DFT results

Zn3SeTe2 in P3m1, +2% biaxial strain in the (0001) plane by r²SCAN → lattice constant a 4.298 Å, lattice constant c 20.55 Å, ρ 5.357 g/cm3, average nearest-neighbour interatomic distance 2.577 Å, minimum first-shell coordination distance d_min of Te 2.640 Å, maximum first-shell bond length around tellurium 2.653 Å
gamma-HMnO2 in P2_1/c by mBJ → net magnetic moment μ 0.00 μ_B/atom
CdZnSSe in P3m1, +1.2% uniaxial strain along [0001] by PBEsol → wavenumber of the lowest-lying optical phonon at the Brillouin zone centre (negative if imaginary) 46.22 cm^-1
MnTaP2 in P-3m1 by PBE → volume 14.5 Å³ per atom
ordered Ta0.25Nb0.75Bi in Pmm2 by PET-OMAD-S (machine-learned potential) → isotropic shear modulus μ (Hill approximation) 42.34 GPa, VRH Young's modulus 113.0 GPa, VRH Poisson's ratio 0.335, polycrystalline P-wave velocity 3.769 km/s, aggregate shear-wave velocity VS 1.879 km/s, Debye temperature ΘD from the average sound velocity 222.6 K
La4B2N5 in C2/m, +0.8% uniaxial strain along [100] by CHGNet 0.3.0 (machine-learned potential) → volume 15.2 Å³ per atom
ordered GeS0.25Se0.25Te0.5 in Pm, at 4.5 GPa by rev-vdW-DF2 → volume 22.4 Å³ per atom
Si2CSn in Pmm2 by PBE → bulk modulus B0 92 GPa
B2 YZn in Pm-3m by PET-OMat-S (machine-learned potential) → bulk modulus B0 55 GPa; vs experiment: bulk modulus = 64.2 GPa (single crystal, from single-crystal elastic constants)
Sn4ZnSe5 in I4/mmm, at 6 GPa by PBE (remark: doubtful) → electronic DOS in a window of about ±0.2 eV centered on the Fermi energy 0.138 states/eV per atom
ordered Ge0.5Si0.5O2 in Cmmm by PBE → maximum first-shell bond length around oxygen 1.955 Å
Ir3CoO6 in Cmmm by r²SCAN → net magnetic moment μ 0.26 μ_B/atom
TlCN2 in P6_3/mmc by PET-OMAD-S (machine-learned potential) → bulk modulus B0 44 GPa
Cd2Sb2O7 in Fd-3m by HSE06@PBE → calculated smallest valence-to-conduction band gap at the same k-point 2.245 eV
CsCl-type FeAl by PBEsol → electronic DOS in a window of about ±0.2 eV centered on the Fermi energy 1.070 states/eV per atom, average Fermi velocity 3.212 10⁵ m/s, spin polarization ratio near the Fermi energy -72.92 %, largest local spin magnetic moment μ_spin 0.707 μ_B, direction-averaged ωp 5.915 eV, direction-averaged ρλ 5.951 10⁻¹⁶ Ω m²; vs experiment: ordered moment = 0 μB (for Fe)
In in I4/mmm, -1.5% biaxial strain in the (001) plane by PET-OMAD-S (machine-learned potential) (remark: doubtful) → strain-induced change in total energy 0.223 meV atom⁻¹, average in-plane stress (tensile positive) -0.094 GPa
AlB3P4 in Imm2 by GFN1-xTB (tight binding) → volume 18.8 Å³ per atom
CaHgGeSe3 in P-6 by r²SCAN (remark: without LO-TO splitting) → highest phonon wavenumber at q = 0 (without LO–TO splitting) 322 cm^-1
SnSSe in C2/m by LDA (remark: doubtful: it includes the strain energy of another functional's geometry) → ΔEf -0.41 eV per atom
fergusonite YNbO4 in C2/c, +1.5% uniaxial strain along [001] by PBEsol (remark: doubtful) → me* 1.36 m0
RhPtAl2 in P4/mmm, -0.75% biaxial strain in the (001) plane by r²SCAN → calculated bandgap 0.00 eV
ordered Sn0.5Ge0.25Si0.25 in P-4m2, -1.5% biaxial strain in the (001) plane, other dimensions held by PBE+D3 → wavenumber of the lowest-lying optical phonon at the Brillouin zone centre (negative if imaginary) 52.67 cm^-1
HgBr2 in P4_2/nmc, -3% biaxial strain in the (001) plane by rev-vdW-DF2 → strain-induced change in total energy 3.368 meV atom⁻¹, average in-plane stress (tensile positive) -0.547 GPa
MnSi in P63/mmc by MACE-MPA-0 (machine-learned potential) → ΔEf 0.25 eV per atom; vs experiment: MnSi (P213): formation enthalpy = -58.8 kJ/mol (298 K)